monoclinic HfPtS2Se2 [P2/m, no. 10] by MACE-MPA-0+D3(BJ) (machine-learned potential) (remark: without LO-TO splitting) → ω_max(Γ) 305 cm-1
tetragonal Cd2SeTe [P-4m2, no. 115] by DFT-PBE → arithmetic mean of the Voigt and Reuss shear moduli 13.75 GPa, VRH Young's modulus 36.91 GPa, C11 61.76 GPa, C12 22.47 GPa, C13 33.17 GPa
trigonal InGaAsSb [P3m1, no. 156], (0001) biaxial strain, ε_∥ = -3.6%, ε_⊥ = 0 by DFT (LDA) → mean density of states in a window of roughly ±0.2 eV centred on E_F 0.159 states/eV per atom, ⟨v_F⟩ 3.606 10⁵ m/s
hexagonal lanthanum(III) chloride [P6_3/m, no. 176], ε_biax = +1.2% in the (0001) plane by DFT-PBE → mean atomic volume 27.7 Å³ per atom
Ge3Se2S4 [P-1] by PBE+D3(BJ) → ΔE_f -0.28 eV per atom
tetragonal aluminium arsenate [I-4, no. 82], uniaxially strained by -1% along [001] by HSE06@PBE → computed smallest direct gap 6.397 eV
rhombohedral AgGaOTe [R3m, no. 160] by DFT (LDA) → crystal density 7.485 g/cm3, average distance from each atom to its closest neighbor 2.498 angstrom, lattice parameter a 3.096 angstrom, lattice parameter c 25.75 angstrom, mean bond length between the Te site and its 6 nearest neighbours 3.089 angstrom
zincblende indium(III) arsenide [F-43m, no. 216], ε_biax = -1.5% in the (001) plane by PBEsol+D3 (remark: without LO-TO splitting) → ω_max(Γ) 224 cm-1; vs experiment: unstrained InAs (F-43m): highest zone-centre phonon = 217 cm⁻¹ (at room temperature, by Raman scattering)
beta-tridymite SiO2 [P63/mmc] by DFT (r2SCAN) → computed smallest direct gap 6.047 eV; vs experiment: SiO2 (P42/mnm): optical gap = 8.75 eV (single crystal, 290 K, optical absorption threshold)
CuAsSe2 [R3m] by DFT-PBE → ΔE_f -0.02 eV per atom; vs experiment: CuAsSe2 (phase not stated): formation enthalpy = -73.8 kJ/mol, or -0.191 eV/atom (298 K, EMF)
GeBi2Te4, 2D slab, strained +0.8% along both in-plane axes by MACE-MPA-0 (machine-learned potential) → strain energy E_s 0.816 meV atom⁻¹, average in-plane stress σ_2D (+ tensile, − compressive) 0.687 N/m
InGa3O6 [Cm] by r2SCAN+rVV10 → computed energy gap 2.23 eV; vs experiment: In0.5Ga1.5O3 (alloy, monoclinic beta-Ga2O3 type (dominant), C2/m): band gap = 4.55 eV (film)